Calculated properties

| compound | symmetry | system | theory | remark | result | experiment |
|---|---|---|---|---|---|---|
| Cd2TiSnO6 | R3 | - | HSE06 | - | calculated direct band gap 3.943 eV | - |
| Zr2SrBaO6 | Amm2, orthorhombic | - | PBEsol | - | mean atomic volume 14.4 A^3/atom | - |
| Li2Si | R-3m, rhombohedral | - | LDA (VWN) | - | density of states within about 0.2 eV of the Fermi energy 0.183 states/eV per atom | - |
| ZnCdSSe | R3m, rhombohedral | - | PBE | - | formation energy -0.72 eV atom⁻¹ | - |
| CuCo2O4 | Fd-3m | +1.6% biaxial strain in the (001) plane | PBE+U | doubtful: the cells may be in different spin or electronic states, so their differences needn't come from the stated change | magnetic moment 0.97 μB per atom | - |
| otavite (CdCO3) | R-3c, rhombohedral | - | PBEsol+D3 | - | mean atomic volume 11.2 A^3/atom | volume 11.39 Å³/atom (diffraction) |
| Sn5In2 | C2/m, monoclinic | uniaxial strain ∥ [100]: +2% | PBE | - | length of lattice vector a 4.924 Å; b-axis lattice constant 4.287 Å; length of lattice vector c 18.73 Å; D_calc 6.926 g cm⁻³; mean distance to the closest neighbouring atom 3.255 Å; shortest In–X distance (X in the first shell) 3.264 Å | - |
| Cu2O | Pn-3m | +0.8% biaxial strain in the (110) plane | PET-MAD-S 1.6 (machine-learned potential) | - | mean atomic volume 12.7 A^3/atom | unstrained Cu2O (Pn-3m): volume 12.97 Å³/atom (diffraction) |
| Cd5PbS2Se4 | Cm, monoclinic | uniaxial strain ∥ [010]: -0.75% | r2SCAN | - | length of lattice vector a 18.95 Å; b-axis lattice constant 4.275 Å; length of lattice vector c 8.741 Å; D_calc 5.476 g cm⁻³; mean distance to the closest neighbouring atom 2.617 Å; shortest Cd–X distance (X in the first shell) 2.523 Å | - |
| Al2Ba3Si2 | Immm, orthorhombic | under biaxial strain of -3% in the (100) plane | MS2 | - | density of states within about 0.2 eV of the Fermi energy 0.411 states/eV per atom | - |
| Al5Ni2 | R-3m, rhombohedral | under biaxial strain of +0.8% in the (0001) plane | PBEsol | - | mean atomic volume 14.1 A^3/atom | - |
| Al2Pt | P-3m1, trigonal | - | PBEsol | without LO-TO splitting | highest Γ-point phonon frequency 386 cm-1 | - |